Within MACE-MPA-0 (machine-learned potential), ordered Sn₀.₁Si₀.₄Ge₀.₅ in Imm2, no. 44 is found to have an average volume per atom of 23.0 Å^3/atom.
Within PET-MAD-S 1.6 (machine-learned potential), BiAlO3 in R3m is found to have an average volume per atom of 11.2 Å^3/atom.
Within PET-MAD-S 1.6+D3(BJ) (machine-learned potential), calcium fluoride (CaF₂) in P4/mmm, no. 123 is found to have an average volume per atom of 13.4 Å^3/atom. Measurements on CaF2 (Fm-3m) find a volume of 13.59 Å³/atom (diffraction).
ZrCe₃O₈ in C2/m, no. 12 (under biaxial strain of -1.5% in the (100) plane) was studied in PET-OMat-S (machine-learned potential), where its average volume per atom equals 12.8 Å^3/atom.
HgPbS₂ in R3̄m, no. 166 was studied in MACE-MPA-0 (machine-learned potential), where its average volume per atom equals 23.9 Å^3/atom.
Within GGA-PBEsol, ordered Hf₀.₂₅Zr₀.₂₅Ti₀.₅O₂ in Cm, no. 8 (remark: doubtful: this method may have relaxed the cell to another structure than the given one) is found to have an average volume per atom of 12.7 Å^3/atom.
Within GGA-PBE, ordered MnSe₀.₅Te₀.₅ in R3m, no. 160 (remark: not the ground state) is found to have an average volume per atom of 29.0 Å^3/atom.
ordered W₀.₇₅Mo₀.₂₅O₃ in I4mm, no. 107 (ε_[001] = +0.8%, uniaxial) was studied in r²SCAN, where its average volume per atom equals 14.1 Å^3/atom.
Within PBE+D3(BJ), Ag4ClI3 in P3m1 (+1% uniaxial strain along [11-20]) is found to have an average volume per atom of 29.4 Å^3/atom.
Within SevenNet-0 (machine-learned potential), CrCl2 in Pnn2 (-1.6% biaxial strain in the (001) plane) is found to have an average volume per atom of 24.2 Å^3/atom. Experiment gives unstrained CrCl2 (Pnnm) a volume of 22.88 Å³/atom (diffraction).
GeZnO₂ in P3m1, no. 156 was studied in SevenNet-0 (machine-learned potential), where its average volume per atom equals 14.7 Å^3/atom.
Within GGA-PBEsol, Pb2CGe in R3m is found to have an average volume per atom of 21.2 Å^3/atom.